Simulation summary

## Hf2NbCo9 in R-3m
PET-OMat-S (machine-learned potential) results
bulk modulus: 173 GPa

## ε-InSe in P-6m2
r²SCAN+SOC results
remark: doubtful: it includes the strain energy of another functional's geometry
energy relative to the P63/mmc phase: 0.40 meV/atom

## Ba2WAlO6 in Fm-3m
rSCAN results
DOS within ~0.2 eV of E_F: 0.503 states/eV per atom

## CaBiSe2F in P4/nmm
SCAN+rVV10 results
calculated energy band gap: 0.6 eV

## Ca1 Ge1 O8 S2 in R-3m
SCAN results
electron effective mass: 0.93 m_e

## B1 O4 W1 in I-4
DFT-PBEsol results
R(589 nm): 7.523 %
real part of the complex refractive index at 589 nm: 1.749
absorption index k at 589 nm: 0.087
real part of the complex refractive index at 193 nm: 1.373
absorption index k at 193 nm: 1.018

## Ag2HgSnS2Se2 in Fmm2
B3PW91 results
photon energy at which the absorption coefficient reaches 10 μm⁻¹: 2.152 eV
R(589 nm): 24.88 %
real part of the complex refractive index at 589 nm: 2.916
real part of the complex refractive index at 193 nm: 2.145
absorption index k at 193 nm: 1.215

## AsOF in P21/c
HSE06+D3(BJ) results
calculated E_g (direct): 5.356 eV
energy relative to the P21 phase: -14.64 meV/atom

## Pd1 Sn3 in Pmmn
DFT-PBEsol results
atomic volume: 23 Å^3/atom
expt.: Pd1 Sn3 (Cmce): volume = 22.45 Å³/atom (diffraction)

## Nb2 Pt2 Se5 Te3 in P3m1
rVV10 results
calculated energy band gap: 0.0 eV

## Ag3I2ClBr6 in C2/m
SOGGA results
atomic volume: 28 Å^3/atom

## Au1 Br6 Ta1 in R-3
mTASK results
hole effective mass (harmonic mean over directions): 0.766 m_e

## fcc Ag, -1.5% (111) biaxial strain
DFT-r2SCAN results
mean NN distance: 2.859 Å
shortest center-to-vertex distance in the Ag coordination polyhedron: 2.859 Å

## HfTiAg10 in I4/mmm, -0.5% uniaxial strain along [001]
MACE-MPA-0 (machine-learned potential) results
atomic volume: 18 Å^3/atom

## Bi2 Hg3 K1 Rb2 in R-3m
DFT-r2SCAN results
remark: doubtful: a label or description may not fit the structure that was computed
average distance from the Hg site to its 2 nearest neighbors: 3.178 Å

## MnMgGe in I4mm
DFT-PBEsol results
formation energy: 0.0 eV per atom

## Hf3CoBi in P21/m
PET-OMat-S (machine-learned potential) results
atomic volume: 22 Å^3/atom

## Al1 B1 In2 Sb4 in Amm2
DFT-r2SCAN results
calculated energy band gap: 0.0 eV

## NaGaHfTe4 in Cm
AM05 results
remark: doubtful: it includes the strain energy of another functional's geometry
formation energy: -0.6 eV per atom

## UNi5 in F-43m, +2% biaxial strain in the (001) plane
DFT-PBEsol results
remark: without LO-TO splitting
highest-frequency Γ mode without LO–TO splitting: 401 cm^-1

## Al1 Co2 Pd2 Ti2 Zn1 in P-4m2
MS0 results
calculated energy band gap: 0.0 eV

## wurtzite-derived BeSiN2, (001) in-plane biaxial strain of +1.5%, no out-of-plane cell relaxation
PET-OMAD-S (machine-learned potential) results
E_strain: 6.719 meV/atom
average in-plane stress (tensile positive): 8.332 GPa

## C3H12GaN in R3m
HSE06+D3(BJ) results
calculated E_g (direct): 6.984 eV

## Cu7 Hg3 in C2/m, under uniaxial strain of +3% in the [001] direction
DFT-PBEsol results
DOS within ~0.2 eV of E_F: 0.276 states/eV per atom
axial stress under uniaxial loading (tensile positive): 1.700 GPa

## KRb3Li4Te4 in I4mm, -1.5% biaxial strain in the (001) plane, other dimensions held
N12 results
electron effective mass: 0.23 m_e

## Ca2AuGaSe4 in I-42m
PET-MAD-S 1.6 (machine-learned potential) results
atomic volume: 30 Å^3/atom

## Al1 Ga3 N1 Sb3 in R3m, at the lattice parameters of Ga3AlNAs3
DFT-PBEsol results
R(589 nm): 33.18 %
real part of the complex refractive index at 589 nm: 3.630
absorption index k at 589 nm: 0.542
real part of the complex refractive index at 193 nm: 1.148
absorption index k at 193 nm: 2.553

## Cu5 La1 in F-43m
DFT-HSE06 results
VRH Poisson's ratio: 0.384
speed of sound (longitudinal, polycrystalline): 3.847 km/s
transverse elastic wave velocity in the polycrystal: 1.668 km/s
Debye temperature derived from elastic moduli: 223.6 K
expt.: Cu5 La1 (Haucke compound, P6/mmm): Debye temperature = 258.9 K (polycrystal, calorimetric, low-temperature calorimetry)

## Sr2FeTaO6 in P4/mmm
mBEEF results
remark: doubtful: the k-mesh, or the interpolation on it, may be too coarse
magnetization M: 0.5 Bohr magnetons per atom

## AlB4N5 in I-4m2, -1.5% biaxial strain in the (100) plane
DFT-HSE06 results
cell length c: 18.81 Å
mass per unit volume: 3.604 g/cm3
mean NN distance: 1.588 Å
shortest center-to-vertex distance in the N coordination polyhedron: 1.560 Å
longest N–neighbour distance in the first coordination sphere: 1.588 Å
strain perpendicular to the (100) plane: 0.432 %

## VMo3 in Fm-3m, at 5 GPa
DFT-PBEsol results
bulk modulus: 283 GPa

## Ti6MnCo in Pmmm
DFT-r2SCAN results
atomic volume: 15 Å^3/atom